Simulation summary

formula & symmetry & system & functional & remark & result & experiment \\
\hline
MgTiO₃ & P1̄ & - & GGA-PBEsol & - & average volume per atom 14 A^3/atom & MgTiO3 (R-3): volume = 10.25 Å³/atom (diffraction) \\
Zr6Ga2Al & P-62m & (10-10) surface, 19.5 Å film & HSEsol & doubtful: it includes the strain energy of another functional's geometry & surface energy σ 2.1 J m⁻² & - \\
BaOsCoO₆ & P312 & - & r2SCAN+rVV10 & doubtful & directional harmonic mean hole mass ⟨1/m_h*⟩⁻¹ 1.970 m_e & - \\
La2Cu3ZnAl4 & P-4m2 & neutral Al-on-La antisite, 30-atom cell, from the pure elements & r²SCAN & - & formation energy E_f 3.3 eV & - \\
Li₄Tl₂Al₂SeS₇ & P1 & - & B1WC & - & theoretical bandgap energy 3.0 eV & - \\
HfZrTi₂S₈ & P1̄ & - & rVV10 & - & average volume per atom 21 A^3/atom & - \\
A15 Nb₃Ge & Pm3̄n & - & HSEsol & - & average volume per atom 17 A^3/atom & volume = 17.25 Å³/atom (diffraction) \\
CsCl-type TiRu & - & molybdenum replacing titanium (Mo_Ti), 1 out of 16 & SevenNet-l3i5 (machine-learned potential) & - & substitutional energy 2.0 eV & - \\
Cu₁₁Ga₃ & Pm & indium replacing gallium (In_Ga) (site 1 of 2), 1 out of 6 & LDA & doubtful: it includes the strain energy of another functional's geometry & substitutional energy 0.6 eV & - \\
CaRuNiSi2 & I-4m2 & (100) surface, 5.9 Å film & BLYP & - & electron work function 3.5 eV & - \\
La₄Ir₈Si₃Ge₅ & C2 & - & r²SCAN & - & electronic density of states near the Fermi level (within about 0.4 eV) 0.497 states/eV per atom; enthalpy of mixing ΔH_mix from the P4/nmm end members LaIr₂Ge₂ and LaIr₂Si₂ -4.836 meV atom⁻¹ & - \\
FePdSb₄ & P2₁/c & (001) facet, thickness t = 9.6 Å & HSE & - & theoretical bandgap energy 0.0 eV & - \\
YCuP & P6̄m2 & - & GGA-PBEsol & - & min. optical phonon freq. at Γ (imag. as negative) 146.9 1/cm & - \\
Co2Ni2GeSi3 & Fmm2 & (110) surface, 8.8 Å film & HSE & doubtful & electron work function 4.7 eV & - \\
In₃GaPSb₃ & R3m & neutral missing antimony atom (v_Sb) (next to 4 In), 32-atom supercell, elemental reference states & PET-MAD-S 1.6 (machine-learned potential) & - & formation energy E_f 2.3 eV & - \\
K2MgC2O6 & R-3m & neutral O vacancy, 33-atom cell & r²SCAN & - & theoretical largest energy gap near the Fermi level 3.511 eV; theoretical ε(lowest unoccupied) − ε(highest occupied) 3.511 eV & - \\